When FeGdB2 in Pnma is calculated with r²SCAN, the compression modulus is 147 GPa.
We ran PBEsol on alpha-Al2ZnS4 and found that its volume is 18 Å^3/atom. Experiment gives it a volume of 17.88 Å³/atom (diffraction).
When Ga3Au in P4/nmm is calculated with r²SCAN, the ΔHf is -0.1 eV atom⁻¹.
When KMn4NCl6 in Pm is calculated with r²SCAN+U, the theoretical lowest direct bandgap is 3.25 eV.